Calculated properties

When FePd (iron palladium) (P4/nmm) is calculated with r2SCAN, the formation enthalpy is -0.12 eV per atom.

When Li2TiN2 (Ibam) is calculated with HSE06, the net magnetic moment μ is 0.00 μB/atom.

We ran r2SCAN on RbScS2 (R-3m) and found that its average volume per atom is 24.4 Å³ per atom. In the lab, RbScS2 (R-3m) shows a volume of 23.98 Å³/atom (293 K, diffraction).

We ran PBE on Ru7B3 (P6_3mc) and found that its net magnetic moment μ is 0.00 μB/atom.

We ran r2SCAN+U on CsKVF7 (Pmmn) and found that its mean discharge potential against lithium with a lower cut-off of 1.5 V is 3.22 V, its specific capacity for lithium down to 1.5 V is 264 mAh/g and its volume change on Li uptake down to 1.5 V is 1 %.

When SrEuAs2 (P-62m) is calculated with r2SCAN+rVV10 (remark: the magnetic order is undecided), the maximum magnetic moment on an individual atom is 6.73 Bohr magnetons, the magnetic polarization J is 0.68 T, the magnitude of the spin polarization at the Fermi level is 79 % and the ferromagnetic stabilization energy relative to the lowest competing magnetic order is 0.0 meV per magnetic atom.

We ran r2SCAN on V5IrBe2 (P-4m2) (no spin) and found that its formation enthalpy is -0.28 eV per atom.

When K2Te3 (dipotassium tritelluride) (Pmmn) is calculated with r2SCAN+rVV10 (remark: the crystal is unstable), the energy release (−ΔE) on reactive uptake of O2 is 4.13 eV per molecule.

We ran HSEsol on KScCl3 (P6_3/mmc) and found that its net magnetic moment μ is 0.00 μB/atom.

We ran PBE on NaCrGe2O6 pyroxene and found that its average volume per atom is 11.9 Å³ per atom. When it is measured, the volume is 11.41 Å³/atom (295 K, diffraction).

We ran PBE on PbSiO3 (Pna21) and found that its D_calc is 5.58 g/cm^3 and its cohesive energy is 5.53 eV per atom. In experiments on PbSiO3 (P2/c), the density is 6.49 g/cm³ (crystalline).

When LaMgCoIn4 (P4/mmm) is calculated with r2SCAN, the bulk modulus B0 is 67 GPa.

We ran r2SCAN on HgZnTe2 (I-42d) and found that its formation enthalpy is -0.38 eV per atom.

When CsRuCl3 (Pm-3m) is calculated with r2SCAN+rVV10, the average volume per atom is 24.1 Å³ per atom.

We ran an optimally tuned hybrid (PBE-based) on LiThON (R-3m) and found that its tuned SR EXX fraction is 17.8 % and its spread of the Wannier function used for tuning is 2.11 Å².

We ran HSE06 on CsPt2Te3 (R-3m) and found that its computed VBM–CBM gap is 1.11 eV.

When EuBr2 (europium dibromide) (P4_2/mnm) is calculated with r2SCAN, the maximum magnetic moment on an individual atom is 6.91 Bohr magnetons, the magnetic polarization J is 0.71 T and the ferromagnetic stabilization energy relative to the lowest competing magnetic order is 1 meV per magnetic atom.

When Li3Ni2SbO6 (C2/m) is calculated with r2SCAN+U, the computed direct gap Eg^dir is 3.76 eV.

When LiBe(CO3)F (R3) is calculated with the Bethe-Salpeter equation (on r2SCAN's bands), the BSE-calculated electron–hole binding energy of the lowest-lying spin-singlet exciton is 4.637 eV, the energy separation from S1 to the first bright excitonic state is 1290 meV, the energy spacing from the lowest singlet exciton (S1) to the first nondark one is 1290 meV and the exciton singlet–triplet splitting is 351.7 meV.

When KY(SO4)2 (potassium yttrium double sulfate) (C2) is calculated with PBEsol, the D_calc is 3.13 g/cm^3.

We ran PBEsol+U+V (U and V by linear response) on RaBaCoF6 (I4mm) and found that its maximum local magnetic moment (PBEsol+U+V) is 2.54 Bohr magnetons.

When WNiIr (P21/m) is calculated with r2SCAN, the net magnetic moment μ is 0.00 μB/atom.

When ordered Zr0.5Ti0.5Rh (Fm-3m) is calculated with r2SCAN, the average volume per atom is 16.3 Å³ per atom.

When KHg2 (P-62c) is calculated with r2SCAN, the formation enthalpy is -0.28 eV per atom. Experiment gives KHg2 (orthorhombic, Imma) a formation enthalpy of -18.5 kcal/mol (298 K).